Simulation summary

hexagonal Ca₂Cu₂SiGe [P6̄m2] by r2SCAN => volume 20.5 Å³ per atom
YNi2GeP [I4mm] by r2SCAN => volume 14.9 Å³ per atom
rhombohedral KZn₂BO₃Cl₂ [R32] by N12 => volume 20.8 Å³ per atom
orthorhombic Sc₃SeS₂ [Cmcm] by r2SCAN-L => volume 18.8 Å³ per atom
orthorhombic VRuPtAu [Pmmm], -3% (100) biaxial strain by SOGGA => volume 13.9 Å³ per atom
tetragonal MgSn₃ [I4/mmm] by rev-vdW-DF2 => volume 25.9 Å³ per atom
HfZr2VN4 [P-6m2] by PBEsol => volume 10.8 Å³ per atom
hexagonal YHfPt₄Zn₂ [P6̄m2] by PET-OMat-S (machine-learned potential) => volume 18.1 Å³ per atom
orthorhombic Sc₂AlN₃ [Immm], ε_[001] = -1%, uniaxial by HSE06 => volume 10.3 Å³ per atom
CaTaN2 [R-3m] by PET-OMat-S (machine-learned potential) => volume 12.2 Å³ per atom
rhombohedral Sn₂MoSiO₆ [R3] by r2SCAN+rVV10 => volume 14.7 Å³ per atom
tetragonal TiW₂Ga [P4/mmm] by r2SCAN+SOC => volume 15.5 Å³ per atom
antiperovskite Sc₃InN [Pm3̄m] by r2SCAN => volume 17.7 Å³ per atom; vs experimental value: volume 17.60 Å³/atom (diffraction)
SnSeS4 [P2/m] by BEEF-vdW => volume 24.7 Å³ per atom
cubic CaMgIn₂ [Fm3̄m] by HSE06 => volume 25.6 Å³ per atom
tetragonal Ti₂VSi₂ [P4/mbm], ε_[110] = +0.5%, uniaxial by BEEF-vdW => volume 14.6 Å³ per atom
BaSrAlTaO6 [F-43m] by PBEsol => volume 12.2 Å³ per atom
YTiNO2 [I212121] by WC => volume 11.4 Å³ per atom
CuC2N3 [Cmcm], +2% biaxial strain in the (001) plane by vdW-DF3-opt1 (remark: doubtful: it relaxed to a cell whose proportions differ from the given one's by over 8%) => volume 13.1 Å³ per atom
monoclinic Y₆Ge₃Se₂S [C2/m], +1.5% (001) biaxial strain by PBEsol => volume 23.9 Å³ per atom
trigonal CuAsS [P3̄m1] by r2SCAN => volume 19.2 Å³ per atom; vs experimental value: CuAsS (Pnma): volume 19.37 Å³/atom (diffraction)
monoclinic ZrNbCN [P2₁/m] by PET-OMat-S (machine-learned potential) => volume 11.9 Å³ per atom
monoclinic V6C5 [C2/m] by PET-OMAD-S (machine-learned potential) => volume 9.5 Å³ per atom; vs experimental value: V6C5 (P3112): volume 9.79 Å³/atom (diffraction)
ramsdellite TiO₂ [Pnma], under an applied pressure of 10 GPa by LDA => volume 9.7 Å³ per atom; vs experimental value: TiO2 (Pnma) at ambient pressure: volume 11.43 Å³/atom (diffraction)
rhombohedral Cd₄ZnS₃Se₂ [R3m] by HSEsol => volume 24.8 Å³ per atom
tetragonal Pt₂Rh [I4/mmm] by HISS => volume 14.5 Å³ per atom
tetragonal MgLaGa₂ [P4/mmm] by optB88-vdW => volume 23.8 Å³ per atom
tetragonal Ta₅NbSi₄ [P4/m] by PBEsol => volume 15.5 Å³ per atom
TaNbC2 [P-6] by SOGGA => volume 11.8 Å³ per atom
monoclinic YAgSe₂ [C2/m] by LDA => volume 24.0 Å³ per atom
NbCoNiAl [F-43m], -1% uniaxial strain along [111] by HSE06 (remark: doubtful) => volume 13.3 Å³ per atom
Ti2Nb2N3 [C2/m] by SOGGA => volume 11.0 Å³ per atom